Calculated properties

Formula, Space group, System, measured, Theory, Remark, Result
Zr3TiBi2P2, P3m1, -, -, PBEsol, -, atomic volume 20.5 Å3/atom
Ag2CdGeTe2Se2, C2, ε_biax = -0.75% in the (100) plane, -, LDA, -, atomic volume 27.9 Å3/atom
NaCuC2, P4/mmm, -, -, PBEsol, without LO-TO splitting, top zone-centre optical mode 1968 cm^-1
half-Heusler lanthanum platinum bismuthide, F-43m, -, -, PET-OMAD-S (machine-learned potential), -, polycrystalline shear modulus in the Voigt-Reuss-Hill approximation 30.10 GPa; Young's modulus E in the Hill approximation 79.77 GPa; elastic stiffness coefficient c11 130.8 GPa; elastic stiffness coefficient c12 48.50 GPa; elastic stiffness coefficient c44 24.37 GPa; Poisson's ratio (Hill) 0.325
BaSrO2, P4/mmm, -, -, optB88-vdW, -, atomic volume 19.7 Å3/atom
FrPtF6, R-3m, -, -, vdW-DF-cx, doubtful: it includes the strain energy of another functional's geometry, formation enthalpy -1.79 eV/atom
chalcopyrite silver aluminum sulfide, -, -, "band gap 3.13 eV (single crystal, room-temperature gap)", r²SCANh, -, calculated E_g 3.17 eV
Zn8SeTe7, P3m1, -3% biaxial strain in the (10-10) plane, -, TASK, -, calculated minimum vertical band gap 1.797 eV
In2Sb2S3Se3, R3m, -, -, PET-OMAD-S+D3(BJ) (machine-learned potential), -, elastic stiffness coefficient c44 19.30 GPa; Poisson's ratio (Hill) 0.310
ScInAlN3, P3m1, "+2% equibiaxial strain in (0001), other strain components zero", -, r2SCAN, -, E_strained − E_unstrained 13.78 meV atom⁻¹; mean in-plane stress σ_∥ (positive = tensile) 10.18 GPa
LiNaAg2I4, I-42m, -, -, PBEsol, -, elastic stiffness coefficient c33 21.07 GPa; elastic stiffness coefficient c44 4.00 GPa; ω_max(Γ) of the simulation cell 292.2 cm^-1; mixing enthalpy with respect to I-42m LiAg3I4 and I-42m LiNa3I4 3.292 meV atom⁻¹; Poisson's ratio (Hill) 0.415; longitudinal wave speed c_L in a polycrystal 2.370 km s⁻¹
NiPt2Rh, P4/mmm, -, -, PBEsol, -, magnetization M 0.33 μ_B/atom
Ba2Mg4P2SbAs, I4mm, -, -, PBEsol, -, conduction-band effective mass 0.31 m_0
Nb2SiP, P4mm, -, -, PBEsol, -, "lowest zone-center optical phonon frequency (negative if imaginary) 116.5 cm^-1; phonon-induced electrical resistivity parallel to the basal plane at room temperature 20.97 μΩ cm; ρ_c (phonon-limited, 300 K) 70.48 μΩ cm; e-ph coupling constant 0.480; electronic mean free path at room temperature 5.490 nm"
AgCu2SiS4, I-42m, -, -, LDA, -, formation enthalpy -0.49 eV/atom
Cr2InB, P6_3/mmc, lattice parameters set to Cr2AlB values, -, r2SCAN, -, mean nearest-neighbor separation 2.140 Å; mean distance d_avg of the 12 nearest atoms from the In site 2.774 Å
Li2CdSiSe3Te, Cm, -, -, HSE06, -, density 4.237 g/cm³; mean nearest-neighbor separation 2.421 Å; a 8.378 Å; unit cell dimension b 8.220 Å; unit cell dimension c 7.169 Å; angle between the a and c axes of the conventional cell 124.5 deg
SbO2At, Cmcm, "+2% equibiaxial strain in (001), other strain components zero", -, r²SCAN+D3(BJ), without LO-TO splitting, top zone-centre optical mode 680 cm^-1
MgTl2SnS4, I-42m, -, -, HSE06, -, atomic volume 26.0 Å3/atom
Lu2Sc2S4BrCl3, Fmm2, -, -, SCAN+rVV10, -, conduction-band effective mass 1.58 m_0
Ba2ZnNAs, P2_1/m, -, -, PBEsol, -, lowest zone-center optical phonon frequency (negative if imaginary) 53.22 cm^-1
CuZn3Te4, P-43m, ε_biax = -2% in the (110) plane, -, PBEsol, -, DOS within ~0.2 eV of E_F 0.448 states/eV per atom; E_strained − E_unstrained 5.595 meV atom⁻¹; mean in-plane stress σ_∥ (positive = tensile) -1.719 GPa
Hf2IrAg, P4/mmm, -, -, rMS-RPBEl, -, DOS within ~0.2 eV of E_F 0.712 states/eV per atom; average v_F 4.010 10⁵ m/s
WCrO4, Immm, -, -, PET-OMat-S (machine-learned potential), doubtful: it relaxed to a cell whose proportions differ from the given one's by over 8%, atomic volume 11.3 Å3/atom